Calculated properties

SCAN+rVV10 predicts that Ag2CuIn in Pmm2 (remark: doubtful: it relaxed to a cell whose proportions differ from the given one's by over 8%) has a DOS within ~0.2 eV of E_F of 0.259 states/eV per atom and an average Fermi velocity of 11.93 10⁵ m/s. r2SCAN+rVV10 gives RuNiAgAl2 in I4mm (+1.5% isotropic strain within the (001) plane) (remark: doubtful: the average over energy may be far from the value at the Fermi level itself, and can even change the other way) a DOS within ~0.2 eV of E_F of 0.385 states/eV per atom. MS0 predicts that TaVWRu in P4mm (-4.5% uniaxial strain along [110], other dimensions held) has a DOS within ~0.2 eV of E_F of 0.395 states/eV per atom, an average Fermi velocity of 4.041 10⁵ m/s, an E_strain of 44.89 meV per atom and an axial stress under uniaxial loading (tensile positive) of -21.86 GPa. PBEsol gives ordered In0.8Ga0.2As0.2Sb0.8 in R3m (P = 3 GPa) a DOS within ~0.2 eV of E_F of 0.043 states/eV per atom. LDA predicts that SrAu2Al3 in P6/mmm has a DOS within ~0.2 eV of E_F of 0.324 states/eV per atom. r2SCAN predicts that HfV3P2 in I4mm (+1.5% isotropic strain within the (110) plane) has a DOS within ~0.2 eV of E_F of 0.743 states/eV per atom, an E_strain of 8.838 meV per atom and a mean in-plane stress σ_∥ (positive = tensile) of 6.506 GPa. OFR2 predicts that YMo2B6 in P6/mmm (at the lattice parameters of YNb2B6) has a DOS within ~0.2 eV of E_F of 0.522 states/eV per atom. PBEsol predicts that LaAuIn2Si in Imm2 has a DOS within ~0.2 eV of E_F of 0.307 states/eV per atom. LDA predicts that MoNbCN in P21/m has a DOS within ~0.2 eV of E_F of 0.430 states/eV per atom. optB88-vdW predicts that AuPd2Zn in I4/mmm has a DOS within ~0.2 eV of E_F of 0.271 states/eV per atom and an average Fermi velocity of 8.570 10⁵ m/s. HSE06 predicts that Pt2Cu2Al in I4/mmm (at the lattice parameters of Co2Cu2Al) has a DOS within ~0.2 eV of E_F of 0.284 states/eV per atom. PBEsol predicts that Mn2FeAl3 in P4/mmm has a DOS within ~0.2 eV of E_F of 0.731 states/eV per atom, a spin polarization P close to the Fermi level of -44.58 % and a highest spin moment of any atom of 2.052 μ_B. HSE06 predicts that ScZrP in P4/nmm (at the lattice parameters of ScTiP) has a DOS within ~0.2 eV of E_F of 0.596 states/eV per atom. HISS predicts that TiAgAl in P63/mmc (on the lattice of TiPdAl) has a DOS within ~0.2 eV of E_F of 0.603 states/eV per atom. PBEsol gives D03 Fe3Ga (P = 4 GPa) a DOS within ~0.2 eV of E_F of 0.818 states/eV per atom, an average Fermi velocity of 2.553 10⁵ m/s, a spin polarization P close to the Fermi level of -35.33 % and a highest spin moment of any atom of 2.362 μ_B. Experiment gives Fe3Ga (Fm-3m) at ambient pressure an ordered moment of 2.5 μB (for Fe). r2SCAN+SOC predicts that TaRu3Ga2 in P4/mmm (remark: doubtful) has a DOS within ~0.2 eV of E_F of 0.317 states/eV per atom. SOGGA11 gives MgHfZn in P4/nmm a DOS within ~0.2 eV of E_F of 0.554 states/eV per atom. PBEsol+SOC gives WMo2Ta in P4/mmm a DOS within ~0.2 eV of E_F of 0.470 states/eV per atom and an average Fermi velocity of 6.814 10⁵ m/s. PBEsol+SOC gives MgHf3N in Pm-3m a DOS within ~0.2 eV of E_F of 0.557 states/eV per atom. PBEsol predicts that CaAg2In in Fm-3m has a DOS within ~0.2 eV of E_F of 0.432 states/eV per atom and an average Fermi velocity of 8.137 10⁵ m/s. HSE06 predicts that BaInAu2Zn in I-4m2 has a DOS within ~0.2 eV of E_F of 0.441 states/eV per atom. LDA predicts that Rh3Al in I4/mmm has a DOS within ~0.2 eV of E_F of 0.828 states/eV per atom and an average Fermi velocity of 2.273 10⁵ m/s. PBEsol gives WC-type tungsten mononitride a DOS within ~0.2 eV of E_F of 0.491 states/eV per atom and an average Fermi velocity of 7.368 10⁵ m/s. MS1 predicts that SrTiPd2Al in I-4m2 (on the lattice of SrScPd2Al) has a DOS within ~0.2 eV of E_F of 1.147 states/eV per atom.